* Al4HfZrC5 in R3m: PBE unit-cell edge length a 3.341 Å, c-axis length 41.05 Å, theoretical density 5.494 g/cc, average nearest-neighbor distance ⟨d_NN⟩ 2.092 Å, shortest C–neighbor distance in the first coordination shell 1.949 Å, maximum distance from C to its first-shell neighbors 2.383 Å
* L21 Fe2MnSi, +2% uniaxial deformation along [111]: PBEsol unit-cell edge length a 5.542 Å, theoretical density 7.602 g/cc, average nearest-neighbor distance ⟨d_NN⟩ 2.385 Å, shortest Si–neighbor distance in the first coordination shell 2.384 Å, maximum distance from Si to its first-shell neighbors 2.445 Å, average strain perpendicular to the loading direction -0.428 % [observed: unstrained Fe2MnSi (Fm-3m): a = 5.669 Å (X-ray diffraction)]
* WMoO6 in P21: PBEsol unit-cell edge length a 3.890 Å, lattice constant b 7.520 Å, c-axis length 7.628 Å, theoretical density 5.593 g/cc, average nearest-neighbor distance ⟨d_NN⟩ 1.786 Å, β angle of the conventional unit cell 90.04 °
* Zr2SrBaO6 in Fm-3m, #225, 7.5 GPa: PBE unit-cell edge length a 8.274 Å, theoretical density 5.903 g/cc, average nearest-neighbor distance ⟨d_NN⟩ 2.240 Å, mean distance between the zirconium site and the 6 closest atoms 2.068 Å
* Pb2SSe, sheet, +1% uniaxial strain along a shortest lattice vector: PBEsol unit-cell edge length a 4.294 Å, lattice constant b 4.229 Å, average nearest-neighbor distance ⟨d_NN⟩ 2.722 Å, thickness between the outermost atoms 2.775 Å, shortest Se–neighbor distance in the first coordination shell 2.775 Å, maximum distance from Se to its first-shell neighbors 3.022 Å
* PdPtSi2 in Pmc21, #26, +1.5% uniaxial deformation along [010]: PBE unit-cell edge length a 3.524 Å, lattice constant b 6.171 Å, c-axis length 5.621 Å, theoretical density 9.717 g/cc, average nearest-neighbor distance ⟨d_NN⟩ 2.451 Å, shortest Si–neighbor distance in the first coordination shell 2.430 Å
* Ni2CoSi6 in Immm, #71: PBEsol unit-cell edge length a 3.784 Å, lattice constant b 5.332 Å, c-axis length 11.35 Å, theoretical density 5.002 g/cc, average nearest-neighbor distance ⟨d_NN⟩ 2.302 Å
* SnTiSr2O6 in Pmm2, #25, 2.5 GPa: PBEsol unit-cell edge length a 3.963 Å, lattice constant b 7.886 Å, c-axis length 3.982 Å, theoretical density 5.840 g/cc, average nearest-neighbor distance ⟨d_NN⟩ 2.087 Å, shortest Sn–neighbor distance in the first coordination shell 1.982 Å